{"formula": "ZrMoN2", "sg": "Pnma, #62", "xc": "r2SCAN meta-GGA", "V/N [Å3/atom]": 11}
{"formula": "Fe6CoGe", "sg": "R-3m, #166", "xc": "r2SCAN meta-GGA", "V/N [Å3/atom]": 12}
{"formula": "ErZnAsO", "sg": "P4/nmm", "xc": "HSE06 hybrid DFT", "V/N [Å3/atom]": 17}
{"formula": "TaNi2Se2", "sg": "Pnma, #62", "xc": "r2SCAN+rVV10", "V/N [Å3/atom]": 17}
{"formula": "Cd31Be8TaTe40", "sg": "P1, #1", "xc": "r2SCAN+rVV10", "V/N [Å3/atom]": 32}
{"formula": "alpha-NaFeO2-type SrHfN2", "sg": "R-3m, #166", "xc": "r2SCAN meta-GGA", "V/N [Å3/atom]": 14}
{"formula": "scandium disilicate", "sg": "P2_1/c, #14", "xc": "r2SCAN meta-GGA", "V/N [Å3/atom]": 12, "lab value": "Sc2Si2O7 (C2/m): volume = 11.47 Å³/atom (diffraction)"}
{"formula": "Mg2NbN3", "sg": "P2_1/c, #14", "xc": "r2SCAN meta-GGA", "V/N [Å3/atom]": 11}
{"formula": "ZrAl2Ge", "sg": "I-4m2, #119", "xc": "r2SCAN meta-GGA", "V/N [Å3/atom]": 17}
{"formula": "Lu5Ga3", "sg": "P63/mcm", "xc": "r2SCAN+rVV10", "V/N [Å3/atom]": 23}
{"formula": "PrNi5B2", "sg": "P4/mmm, #123", "xc": "r2SCAN meta-GGA", "V/N [Å3/atom]": 13}
{"formula": "Cu2CdGeTe4", "sg": "I-42m", "xc": "r2SCAN+rVV10", "V/N [Å3/atom]": 28}
{"formula": "Ca3Si2O6(OH)2·2H2O", "sg": "Cc, #9", "xc": "r2SCAN meta-GGA", "V/N [Å3/atom]": 10, "lab value": "volume = 10.23 Å³/atom (diffraction)"}
{"formula": "AgZnGaSe3", "sg": "I-42d, #122", "xc": "HSE06 hybrid DFT", "V/N [Å3/atom]": 24}
{"formula": "PbCd16Zn15Se32", "sg": "I-4m2, #119", "xc": "HSE06 hybrid DFT", "V/N [Å3/atom]": 26}
{"formula": "Ti4BN2", "sg": "C2/m, #12", "xc": "r2SCAN meta-GGA", "V/N [Å3/atom]": 11}